UAs2 (P4/nmm) | DFT-r2SCAN | volume per atom: 22.0 Å^3/atom [lab value: volume 21.15 Å³/atom (diffraction)]
HfMnO<sub>4</sub> (P2/c) | r2SCAN+U | volume per atom: 10.2 Å^3/atom